At the MS2 level, CoCuSi2 [Pmn2_1, No. 31] shows a calculated band gap of 0.0 eV. At the WC level, zirconium(III) nitride [Fm-3m, No. 225] (cell parameters taken from NbN) shows a calculated band gap of 0.0 eV. As measured, unstrained ZrN (Fm-3m) has a band gap of 0 eV (a metal, no gap).